SbTeZn (space group Pmn2₁, #31) by PET-OMat-S (machine-learned potential) => lowest zone-center optical phonon frequency (negative if imaginary) 35.95 cm⁻¹
K2CdPbO4 (space group P2/m) by SevenNet-l3i5 (machine-learned potential) (remark: without LO-TO splitting) => maximum zone-center phonon frequency (no LO-TO splitting) 441 cm⁻¹
GaSn₂ (space group C2/m, #12) by r²SCAN => volume 24.5 Å3/atom
PbTe₂ (space group I4/mcm, #140), [110]–[001] shear strain: +6.75% by HSE06 (remark: without LO-TO splitting) => maximum zone-center phonon frequency (no LO-TO splitting) 187 cm⁻¹
GaN₂Zn (space group P-4m2, #115) by HSE06 => mean density of states in a window of roughly ±0.4 eV centred on EF 0.329 states/eV per atom, largest normal-mode wavenumber at the simulation cell's Brillouin-zone center 677.8 cm⁻¹
Be₃Fe (space group P4/mmm, #123) by r2SCAN-L (remark: not the ground state; doubtful: it relaxed to a cell whose proportions differ from the given one's by over 8%) => volume 8.5 Å3/atom
In₂YZn (space group C2/m, #12) by PBEsol => computed band gap 0.00 eV
hexagonal sodium antimonide, P = 2 GPa by PBEsol => volume 26.5 Å3/atom; vs experiment: Na3Sb (P63/mmc) at ambient pressure: volume = 29.48 Å³/atom (diffraction)
Ga₂Li₂SeTe₃ (space group C2, #5) by PBEsol => formation energy per atom -0.65 eV/atom
CdGeNa₂S₄ (space group I-4, #82) by AM05 (remark: doubtful) => harmonic mean of the directional hole effective masses 1.372 mₑ
half-Heusler HfPdSn, P = 0.5 GPa by MACE-MPA-0+D3(BJ) (machine-learned potential) => volume 20.8 Å3/atom; vs experiment: HfPdSn (F-43m) at ambient pressure: volume = 20.83 Å³/atom (diffraction)
Cu₅Mg (space group R32, #155) by SOGGA => formation energy per atom 0.00 eV/atom
Fe₄PdTi (space group F-43m, #216) by r²SCAN (remark: doubtful) => net magnetic moment μ 1.56 μB/atom
CsTlSnCl5Br (space group Imm2) by HSE06 (remark: without LO-TO splitting) => maximum zone-center phonon frequency (no LO-TO splitting) 302 cm⁻¹
PdSi₂Zr₂ (space group Immm, #71) by PBEsol => formation energy per atom -1.02 eV/atom
BrGaI₂ (space group P-1, #2), P = 8 GPa by HSE06+D3 => cell length a 6.482 Å, lattice parameter b 6.563 Å, c lattice constant 7.240 Å, ρ_calc 6.022 g cm⁻³, average nearest-neighbor distance ⟨dNN⟩ 2.392 Å, minimum distance from Br to its nearest neighbors 2.280 Å
Al₄AsS₃ (space group I4/mmm, #139), +3.6% strain along [001], no Poisson relaxation by TM => mean density of states in a window of roughly ±0.2 eV centred on EF 0.325 states/eV per atom, strain energy Es 9.382 meV atom⁻¹, uniaxial stress (+ tensile, − compressive) 4.619 GPa
AsIrSr (space group P6₃/mmc, #194) by rSCAN => mean density of states in a window of roughly ±0.2 eV centred on EF 0.768 states/eV per atom
Be₂CdSe₃ (space group Cc, #9) by rSCAN (remark: doubtful: it includes the strain energy of another functional's geometry) => formation energy per atom -0.84 eV/atom
CdMgO₄Zn₂ (space group Pmm2, #25) by PET-OMAD-S+D3(BJ) (machine-learned potential) => volume 12.5 Å3/atom
Zr2AgCd (space group P4/mmm) by HSE06 => volume 20.7 Å3/atom
AlCu₂Ti (space group Fm-3m, #225) by r²SCAN => mean density of states in a window of roughly ±0.2 eV centred on EF 0.394 states/eV per atom, average Fermi velocity 5.388 10⁵ m/s
MoNNb (space group P31m, #157) by PBEsol => bulk modulus 294 GPa
AlIn₂Pd₉ (space group Immm, #71), biaxially strained by +1.6% in the (001) plane by HSE06 => volume 15.7 Å3/atom
AlB₄Zr (space group Pmma, #51), 2:2 superlattice by PET-MAD-S 1.6 (machine-learned potential) => formation energy per atom -0.49 eV/atom
KLi₂S₄Sb (space group I-42m, #121) by r²SCAN => harmonic mean of the directional hole effective masses 5.056 mₑ
GeHfS (space group P4/nmm, #129) by LDA => volume 16.5 Å3/atom; vs experiment: volume = 17.25 Å³/atom (diffraction)
AgLa₂Pt₄Zn₃ (space group C222, #21) by PBEsol => mean density of states in a window of roughly ±0.4 eV centred on EF 0.432 states/eV per atom, G_VRH 23.50 GPa, Hill-averaged Young's modulus 66.08 GPa, largest normal-mode wavenumber at the simulation cell's Brillouin-zone center 200.4 cm⁻¹, LaPt₂Zn₂–LaPt₂Ag₂ mixing energy (I4/mmm endmembers as reference) 2.584 meV atom⁻¹, Hill-averaged Poisson ratio 0.406
Mo₂NiRu (space group P4/mmm, #123) by r²SCAN => ρλ figure of merit for basal-plane transport 7.504 10⁻¹⁶ Ω m², ρλ figure of merit for c-axis transport 7.176 10⁻¹⁶ Ω m²
AlBa₃O (space group Pm-3m, #221) by revTPSS (remark: doubtful: it includes the strain energy of another functional's geometry) => formation energy per atom -1.10 eV/atom
BiPO4 (space group Cmcm), at 8 GPa by r2SCAN+D4 (remark: without LO-TO splitting) => maximum zone-center phonon frequency (no LO-TO splitting) 1100 cm⁻¹; vs experiment: BiPO4 (P21/c) at ambient pressure: highest zone-centre phonon = 1076 cm⁻¹ (FTIR of powder)
AuIrS2 (space group R-3m), +2% uniaxial strain along [0001] by r2SCAN-L => volume 19.7 Å3/atom